Calculated properties

- W-Pt compound WPt2 in No. 71, uniaxial [100] strain of -2.25%: DFT (PBEsol) (remark: without LO-TO splitting) top zone-centre optical mode 189 cm⁻¹
- BiTeF in No. 186, ε_biax = +2% in the (0001) plane: HSE06 hybrid DFT mean atomic volume 28.9 Å^3/atom
- Zr2CN4 in No. 164: QSGW calculated smallest direct gap 3.818 eV
- Y-Zn-Al compound Y2ZnAl3 in No. 156: PET-OMAD-S (machine-learned potential) G_VRH 55.69 GPa, VRH Young's modulus 133.0 GPa, single-crystal elastic constant C11 153.8 GPa, single-crystal elastic constant C12 42.17 GPa, single-crystal elastic constant C13 43.72 GPa, single-crystal elastic constant C33 98.81 GPa
- CdZnSeTe in Pmm2, +1% biaxial strain in the (001) plane: r2SCAN meta-GGA maximum first-shell bond length around cadmium 2.805 Å, (001) out-of-plane strain -1.297 %
- NiCuSb2 in P-3m1, +1% biaxial strain in the (11-20) plane: r2SCAN meta-GGA mean atomic volume 18.5 Å^3/atom; vs experimental value: unstrained NiCuSb2 (P-3m1): volume 18.26 Å³/atom (diffraction)
- In4SOTe4 in Imm2: HSE06 hybrid DFT calculated Eg 1.26 eV
- yttrium indium oxide Y4In2O9 in No. 8: r2SCAN meta-GGA calculated density 6.072 g/cm3, mean NN distance 2.212 Å, length of lattice vector a 13.97 Å, lattice parameter b 3.411 Å, lattice parameter c 8.506 Å, angle between the a and c axes of the conventional cell 100.2 °
- HgGaAsS in No. 160: r2SCAN meta-GGA conduction-band effective mass 0.04 m_0
- rubidium lithium zinc oxide RbLiZnO2 in No. 119: PBEsol+D3 formation energy per atom -1.61 eV per atom
- ordered Sc0.25Ga0.5Al0.25N in No. 65, ε_biax = +3% in the (010) plane: PET-MAD-S 1.6 (machine-learned potential) mean atomic volume 9.9 Å^3/atom
- indium gallium nitride In5GaN6 in No. 21: DFT (PBEsol) mean atomic volume 14.7 Å^3/atom
- tetragonal Cu2HgI4, uniaxial [001] strain of +3%: MACE-MPA-0+D3(BJ) (machine-learned potential) mean atomic volume 32.4 Å^3/atom; vs experimental value: unstrained Cu2HgI4 (I-42m): volume 32.45 Å³/atom (diffraction)
- K2LiOCl in P4/mmm: r2SCAN meta-GGA calculated density 2.143 g/cm3, mean NN distance 2.458 Å, length of lattice vector a 5.372 Å, lattice parameter c 3.667 Å, mean bond length between the K site and its 2 nearest neighbours 2.686 Å
- lead tin telluride PbSn5Te6 in No. 12: r2SCAN meta-GGA mean atomic volume 32.8 Å^3/atom
- vanadium hafnium tungsten sulfide V2HfWS8 in No. 25, lattice fixed to that of V2TiWS8: HISS magnetic moment 0.17 Bohr magnetons per atom
- ordered Ga0.6Al0.4As0.4Sb0.6 in No. 160: DFT (PBEsol) Debye temperature derived from elastic moduli 293.9 K
- omega-Fe: HSE06 hybrid DFT calculated Eg 0.00 eV; vs experimental value: Fe (Im-3m): band gap 0 eV (a metal, no gap)
- Au-Ag-Sn compound AuAgSn4 in No. 123: TM D(E) averaged from about 0.4 eV below to about 0.4 eV above EF 0.475 states/eV per atom
- ordered Rb0.5Na0.5LiS in No. 99: DFT (PBEsol) (remark: doubtful) κL along the c axis at room temperature 0.995 W m⁻¹ K⁻¹
- nickel indium tin selenide Ni3InSnSe2 in No. 166: PET-OMat-S (machine-learned potential) K0 78 GPa
- magnesium telluride MgTe in No. 166, ε_biax = -0.5% in the (0001) plane: PBEsol+D3(BJ)+SOC calculated Eg 1.88 eV; vs experimental value: unstrained MgTe (zincblende, F-43m): band gap 3.4 eV (direct, low temperature)
- Zr2TaC2N in No. 139: MACE-MPA-0 (machine-learned potential) lowest ω_opt(Γ) (< 0 if imaginary) 117.8 cm⁻¹
- GaAl4N2As3 in No. 160, ε_biax = +0.75% in the (0001) plane: r2SCAN meta-GGA (0001) out-of-plane strain -0.363 %
- Hf2ZrTiS4Se4 in C2/m: HSE06+D3(BJ) calculated Eg 0.69 eV
- KCdSbBr5Cl in No. 1: r2SCAN meta-GGA highest Γ-point phonon frequency of the simulation cell 206.7 cm⁻¹, excess enthalpy over a mechanical mixture of P312 KCdSbCl6 and P312 KCdSbBr6 -0.101 meV per atom
- Sn2O3 in C2/m, +2% biaxial strain in the (001) plane, other dimensions held: MACE-MPA-0+D3(BJ) (machine-learned potential) (remark: without LO-TO splitting) top zone-centre optical mode 568 cm⁻¹
- BaAsF in No. 63, ε_biax = +1% in the (001) plane: PET-MAD-S 1.6 (machine-learned potential) energy relative to the unstrained structure 1.417 meV per atom, average in-plane normal stress (+ tensile, − compressive) 0.906 GPa
- ordered NaCd0.5Zn0.5F3 in No. 225: evGW0@r2SCAN calculated smallest direct gap 7.043 eV
- ordered Mg0.25Zn0.75Te in No. 215, ε_biax = -1.5% in the (110) plane: DFT-LDA energy relative to the unstrained structure 3.232 meV per atom, average in-plane normal stress (+ tensile, − compressive) -1.183 GPa
- Hf2SiN4 in P-3m1: DFT (PBEsol) (remark: doubtful: the cell is unstable against strain in DFT) single-crystal elastic constant C11 211.6 GPa, single-crystal elastic constant C12 141.7 GPa, single-crystal elastic constant C13 111.1 GPa, single-crystal elastic constant C33 348.8 GPa, single-crystal elastic constant C44 -38.91 GPa
- Ca2GaIO6 in No. 146: DFT (PBEsol) lowest ω_opt(Γ) (< 0 if imaginary) 92.29 cm⁻¹, average electronic part of the relative permittivity 4.044, long-wavelength index of refraction (isotropic average) 2.011, birefringence n∥ − n⊥ relative to the optic axis -0.115